Calculated properties

1. monoclinic GeSi3O8 (P2/m): rigid-ion Morse (force field) shear modulus (Hill average) 145.5 GPa, Young's modulus (Hill average) 375.4 GPa, Poisson's ratio (Hill average) 0.290, longitudinal speed of sound in a polycrystal 10.37 km/s, transverse speed of sound in a polycrystal 5.636 km/s, elastic Debye temperature 913.4 K
2. hexagonal Al3Cd (P-6m2): PBEsol shear modulus (Hill average) 24.22 GPa, Young's modulus (Hill average) 65.62 GPa, elastic constant C11 105.8 GPa, elastic constant C12 60.44 GPa, elastic constant C13 59.94 GPa, elastic constant C33 103.6 GPa
3. cubic Ni (Fm-3m): EAM (force field) shear modulus (Hill average) 85.49 GPa, Young's modulus (Hill average) 221.3 GPa, elastic constant C11 244.5 GPa, elastic constant C12 147.2 GPa, elastic constant C44 124.7 GPa, Poisson's ratio (Hill average) 0.295; vs expt.: shear modulus = 80 GPa, Young's modulus = 207 GPa (bulk), C11 = 251 GPa (cubic, single crystal, 298 K, adiabatic), C12 = 147.3 GPa (single crystal, 293 K, adiabatic), C44 = 118 GPa (fcc, single crystal), Poisson's ratio = 0.312 (polycrystal, 293 K, soft)
4. orthorhombic Nb3TaSb4 (Pmm2): MACE-MPA-0 (machine-learned potential) shear modulus (Hill average) 67.82 GPa, Young's modulus (Hill average) 176.5 GPa, Poisson's ratio (Hill average) 0.301, longitudinal speed of sound in a polycrystal 5.112 km/s, transverse speed of sound in a polycrystal 2.725 km/s, elastic Debye temperature 325.9 K
5. InGaPSb (R3m): r²SCAN shear modulus (Hill average) 34.38 GPa, Young's modulus (Hill average) 86.63 GPa, elastic constant C11 113.4 GPa, elastic constant C12 37.05 GPa, elastic constant C13 29.49 GPa
6. V3InN4 (Pm-3m): MACE-MPA-0 (machine-learned potential) (remark: not the ground state) shear modulus (Hill average) 63.06 GPa, Young's modulus (Hill average) 172.8 GPa, elastic constant C11 310.6 GPa, elastic constant C12 176.7 GPa, elastic constant C44 60.58 GPa, Poisson's ratio (Hill average) 0.370
7. rhombohedral CoCdS2 (R3m): PET-OMat-S (machine-learned potential) shear modulus (Hill average) 19.80 GPa, Young's modulus (Hill average) 54.10 GPa, elastic constant C11 96.70 GPa, elastic constant C12 53.48 GPa, elastic constant C13 48.69 GPa, elastic constant C33 112.7 GPa
8. KBaI3 (P4/mbm): PW91 shear modulus (Hill average) 3.40 GPa, Young's modulus (Hill average) 9.37 GPa, elastic constant C11 15.84 GPa, elastic constant C12 14.77 GPa, elastic constant C13 4.78 GPa
9. tetragonal Ni2VSc (P4/mmm): SevenNet-l3i5 (machine-learned potential) shear modulus (Hill average) 39.90 GPa, Young's modulus (Hill average) 110.6 GPa, elastic constant C11 179.5 GPa, elastic constant C12 137.7 GPa, elastic constant C13 153.1 GPa, elastic constant C33 244.1 GPa
10. TiSi2-type Al2Ru: MACE-MPA-0 (machine-learned potential) shear modulus (Hill average) 100.4 GPa, Young's modulus (Hill average) 254.8 GPa, Poisson's ratio (Hill average) 0.269, longitudinal speed of sound in a polycrystal 7.157 km/s, transverse speed of sound in a polycrystal 4.022 km/s, elastic Debye temperature 555.1 K; vs expt.: Debye temperature = 520 K (orthorhombic TiSi2 type, ceramic, from elastic constants, ultrasonic pulse echo)
11. rhombohedral MnCdSSe (R3m): MACE-MPA-0 (machine-learned potential) (remark: not the ground state) shear modulus (Hill average) 25.21 GPa, Young's modulus (Hill average) 67.13 GPa, elastic constant C11 101.7 GPa, elastic constant C12 48.19 GPa, elastic constant C13 49.73 GPa, elastic constant C33 99.21 GPa
12. In2Ga3As2Sb3 (Cm): PET-OMat-S (machine-learned potential) shear modulus (Hill average) 25.51 GPa, Young's modulus (Hill average) 64.24 GPa, Poisson's ratio (Hill average) 0.259, Vickers hardness (empirical estimate) 3.853 GPa, longitudinal speed of sound in a polycrystal 3.841 km/s, transverse speed of sound in a polycrystal 2.191 km/s